DFT results

Formula, Method, Cell volume per atom [Å^3/atom], experiment
hcp Mo, revTPSS, 15.8, Mo (Im-3m): volume 15.57 Å³/atom (diffraction)